DFT results

Sr₂InTaO₆ in Fm-3m, lattice parameters set to Sr₂FeTaO₆ values by HSE06 hybrid DFT → calculated lowest direct bandgap 6.302 eV [observed: unstrained Sr2InTaO6 (P21/c): band gap = 3.84 eV (powder, diffuse reflectance)]
Ba2AlNbO6 in Fm-3m, +1% uniaxial strain along [111] by HSE06 hybrid DFT → calculated lowest direct bandgap 4.421 eV
AuRhS₂ in R-3m by M06-SX → calculated lowest direct bandgap 2.903 eV
TeO₂ (tellurium dioxide) in C2, +3% equibiaxial strain in (100) by HSE06 hybrid DFT → calculated lowest direct bandgap 4.298 eV [observed: unstrained TeO2 (alpha-TeO2 (paratellurite), P41212): smallest direct gap = 3.79 eV (powder, diffuse reflectance spectroscopy)]
α-tin monosulfide, -1.2% equibiaxial strain in (010) by HSE06 hybrid DFT → calculated lowest direct bandgap 1.609 eV [observed: unstrained SnS (orthorhombic, Pnma): smallest direct gap = 1.3 eV (approximate)]
CsHO in Cmc2₁, +3% biaxial strain in (001), no Poisson relaxation by GW (G₀W₀@PBE) → calculated lowest direct bandgap 5.716 eV
LiCdPO4 in I-4 by GW (G₀W₀@r2SCAN) → calculated lowest direct bandgap 6.792 eV
Ga₂STe₂ in Imm2 by HSE12 → calculated lowest direct bandgap 2.730 eV
MgSn₂WO₆ in R3 by M06-SX → calculated lowest direct bandgap 3.383 eV
Ba2LaNbO6 in C2/m, +1% uniaxial strain along [010] by DD-RSH-CAM+SOC → calculated lowest direct bandgap 5.839 eV
Mg2NF in I41/amd, -2% biaxial strain in the (110) plane by HSE06@PBE → calculated lowest direct bandgap 3.703 eV
Mg₂Si (magnesium silicide) in Fm-3m, uniaxial [001] strain of +2.4%, laterally clamped by r2SCAN meta-GGA → calculated lowest direct bandgap 2.274 eV [observed: unstrained Mg2Si (antifluorite, Fm-3m): smallest direct gap = 2.27 eV (E0 transition at k = 0, tentative assignment, electroreflectance)]
RaHfO₃ in Pm-3m by DD-r2SCANH → calculated lowest direct bandgap 6.158 eV
VRhSn in F-43m, lattice parameters set to TaRhSn values by N12-SX → calculated lowest direct bandgap 1.573 eV
CsNaHgSe₂ in I-4m2 by HSE06 hybrid DFT → calculated lowest direct bandgap 1.391 eV
Cs₃PS₄ in I-43m by r2SCAN meta-GGA → calculated lowest direct bandgap 3.183 eV
Mg₃ZnO₄ in Cmmm, +1% equibiaxial strain in (001) by GW (G₀W₀@HSE06) → calculated lowest direct bandgap 6.446 eV
CdZn₃S₃Se in P3m1 by WC → calculated lowest direct bandgap 1.222 eV
ZnTaVO6 in P1, +1% biaxial strain in the (001) plane by HSE12 → calculated lowest direct bandgap 4.612 eV
8H-silicon carbide in P6₃mc, uniaxial [0001] strain of +3%, laterally clamped by HSE06 hybrid DFT → calculated lowest direct bandgap 3.859 eV [observed: unstrained SiC (3C, F-43m): smallest direct gap = 5.8 eV (X5v-X1c critical point transition, assigned with band calculation, reflectivity)]
ZrTiPt2Si2 in P-4m2, -0.8% biaxial strain in the (100) plane by HSE06 hybrid DFT → calculated lowest direct bandgap 1.733 eV
Ta₂O₅ (tantalum pentoxide) in Cmmm, input structure in space group P2/m by r2SCAN0 → calculated lowest direct bandgap 5.304 eV [observed: Ta2O5 (Amm2): band gap = 4.0 eV (powder, diffuse reflectance)]
hexagonal sodium antimonide, at 2 GPa by TPSSh → calculated lowest direct bandgap 1.275 eV [observed: Na3Sb (α, P63/mmc) at ambient pressure: band gap = 1.1 eV]
TiSnPtS₆ in R3, -1.2% equibiaxial strain in (0001) by HSEsol+SOC → calculated lowest direct bandgap 1.853 eV
SnZrI₆ in R-3 by r2SCAN+D3(BJ) → calculated lowest direct bandgap 1.474 eV
Mg₅CdO₆ in Amm2, lattice parameters set to Mg₅ZnO₆ values by HSE06 hybrid DFT → calculated lowest direct bandgap 4.265 eV
Al₂Se₅ in C2/m, uniaxial strain ∥ [010]: -2% by DD-r2SCANH → calculated lowest direct bandgap 2.636 eV
Cd2AsI in I-42d, on the lattice of Cd2AsBr by HSE06 hybrid DFT → calculated lowest direct bandgap 1.579 eV
CaAl2O4 in P21/m, -0.8% biaxial strain in the (001) plane by HLE17 → calculated lowest direct bandgap 6.450 eV
Ga₂Sc₃N₅ in R3m, lattice parameters set to Ga₂Al₃N₅ values by DFT-LDA → calculated lowest direct bandgap 2.842 eV
CsPdO6Br in P312 by GW (G₀W₀@HSE06) → calculated lowest direct bandgap 4.016 eV
As4SeS in P-1 by PBE0+SOC → calculated lowest direct bandgap 1.190 eV